When Sn3CdS4 (P-43m) is calculated with DFT-LDA, the V/N is 29.8 Å³ per atom.
We ran PBEsol+D3(BJ) on C5H3I2N (Fmm2) (at 1 GPa) and found that its V/N is 13.8 Å³ per atom. Experiment gives C5H3I2N (Fmm2) at ambient pressure a volume of 16.30 Å³/atom (148 K, diffraction).
We ran HSE06 hybrid DFT on SrNiYTaO₆ (#216) and found that its V/N is 12.2 Å³ per atom.
When KNaCu₂S₂ (#51) (Cm order with 57% unlike pairs) is calculated with r2SCAN meta-GGA, the V/N is 19.8 Å³ per atom.